Calculated properties

Q: What does r²SCAN+rVV10 give for Li2Sr4Mg6N7 (space group P-3m1)?
A: The energy of formation is -0.8 eV per atom.

Q: What does GGA-PBE give for SiB2O5 (space group Pnn2) (no spin)?
A: The energy of formation is -2.5 eV per atom.

Q: What does r²SCAN+U give for SrBeWO5 (space group C2/c)?
A: The calculated band gap is 3.2 eV.

Task: estimate the r²SCAN+U result for Cs4Tl3Fe2F11 (space group I4/mmm).
Answer: largest atomic moment 3.42 μB, magnetisation 0.00 T and lead of parallel spins over the best other order -30 meV per magnetic atom

Task: estimate the r²SCAN result for MnFe3B (space group Pm-3m).
Answer: energy of formation 0.2 eV per atom

Task: estimate the r²SCAN result for orthorhombic KCdF3 (space group Pnma).
Answer: volume 16 Å³ per atom
Measurements on it find a volume of 16.13 Å³/atom (diffraction).

Q: What does r²SCAN+rVV10 give for BI3 (space group P63/m)?
A: The density is 4.24 g/cm³ and the cohesive energy is 2.71 eV/atom.
In experiments on BI3 (P63/m), the density is 3.96 g/cm³ (298 K) and the cohesive energy is 2.38 eV per atom (heats of formation).

Q: What does r²SCAN give for RhOF (space group P42/m)?
A: The electronic permittivity by r2SCAN is 9.47.

Q: What does HSE give for CsCu3S2 (space group P-3m1)?
A: The net moment is 0.0 μB per atom.

Task: estimate the r²SCAN result for MgNb2Si2 (space group P4/mbm) (no spin).
Answer: shear modulus 92 GPa and Young's modulus 231 GPa

Q: What does GGA-PBEsol give for K2Pt3S4 (space group Fddd)?
A: The net moment is 0.0 μB per atom.

Q: What does vdW-DF3-opt2 give for CsNaO (space group R-3m)?
A: The calculated excess of a free layer's least direct gap over its band gap is 0.15 eV, the depth of a free layer's highest filled level below the vacuum's is 2.37 eV, the step in the vacuum level across a free layer is 0.00 eV, the calculated excess of a free layer's band gap over the crystal's is -0.63 eV and the net moment of a free layer is 0 μB per nm².